DFT results

[PBE] PbCdTe₂ (No. 166), (11-20) surface plane, 6.6 Å film (remark: doubtful: the gap is so narrow that the bands may be crossed or inverted): calculated band gap = 0.1 eV
[PBE] WTiO₄ (No. 44), (1 0 0) surface plane, 6.0 Å film: ionization potential = 4.1 eV
[PBE] LiAg₃Cl₄ (No. 12): formation energy = -0.8 eV/atom
[PBEsol] MgCd4Te5 (I-4m2): formation energy = -0.5 eV/atom
[PBEsol] Al₅GaN₆, (10-10)-oriented slab, about 9 Å thick ({11-20} on the underlying hexagonal axes), with Sc for the outermost Al: electron affinity = 1.7 eV
[HSE06@PBE] HfGeTe4 (Cmc21): calculated band gap = 0.9 eV [lab value: optical gap = 0.6 eV (assuming an indirect gap, at room temperature, from a Tauc plot of absorption)]
[HSE06@PBE] In2TeSe (R3m), sheet, 3 layers (remark: doubtful): ionization potential = 5.1 eV
[r2SCAN] osmium disulfide (No. 58), (1 0 0) surface plane, 18.0 Å film: mean distance to the nearest neighbour = 2.279 Å, distance between the film's outermost nuclei = 17.66 Å, shortest distance between two atoms = 2.140 Å
[r²SCAN+SOC] YScIn₂N₄ (No. 166), Hf-on-Sc substitution (Hf_{Sc}), 1 in 4 (remark: doubtful: it includes the strain energy of another functional's geometry): substitution energy = 1.3 eV
[PBE] CoFe3 (P4/mmm): calculated band gap = 0.0 eV
[r²SCANh] CuCrS2 (R3m), Sn substituting for Cr, 1 in 7: calculated widest gap near the Fermi level = 0.527 eV, net spin moment of the cell = 17 μB, largest spin moment on one atom = 3.073 μB [lab value: CuCrS2 (R3m): band gap = 0.83 eV (nanostructure, UV-vis-NIR absorption)]
[PBEsol] MoAlB MAB phase (Cmcm), Ga substituting for Al, 1 in 10: substitution energy = 0.3 eV
[r²SCAN+rVV10] InGaSSe (No. 160), atomically thin sheet, 4 layers (remark: doubtful): electron affinity = 3.9 eV
[PBEsol] ZrN, (10-10) film, about 8 Å thick, with Ti for the outermost Zr: work function = 3.1 eV
[HSE06] K₄AgAuP₂ (No. 12) (remark: doubtful: it includes the strain energy of another functional's geometry): energy of mixing from K2AuP and K2AgP in the Cmcm structure = -1.264 meV/atom
[PET-MAD-S 1.6+D3(BJ) (machine-learned potential)] In₂SeS (No. 156), atomically thin sheet, 4 layers: cleavage energy = 0.3 J/m2
[PBEsol] HgZn₃S₄ (No. 156), (11-20) surface plane, 3.9 Å film: electron affinity = 3.6 eV
[PBE+D3(BJ)] TaW2HfSe8 (P-6m2), P substituting for Se (site 2 of 4), 12.5% P: density of states within about 0.4 eV of the Fermi level = 0.389 states/eV per atom
[LDA] orthorhombic manganese phosphide, (0 0 1) surface plane, 5.9 Å film: magnetic moment = 1.1 μB/atom
[r²SCAN+rVV10] NbWS₂Se₂ (No. 6), atomically thin sheet, 2 layers: work function = 5.7 eV
[LDA] Hf4C3N (Pm-3m), Se substituting for C, 1 in 12 (remark: doubtful): substitution energy = 2.0 eV
[PBE] rocksalt magnesium oxide, (1 1 0) surface plane, 10.5 Å film: mean distance to the nearest neighbour = 2.065 Å, distance between the film's outermost nuclei = 8.922 Å, shortest distance between two atoms = 2.018 Å
[r²SCAN+D3(BJ)-ATM] PtSeTe (No. 156), atomically thin sheet, 2 layers: cleavage energy = 0.5 J/m2
[LDA] LiZn₃ (No. 194): density of states within about 0.2 eV of the Fermi level = 0.267 states/eV per atom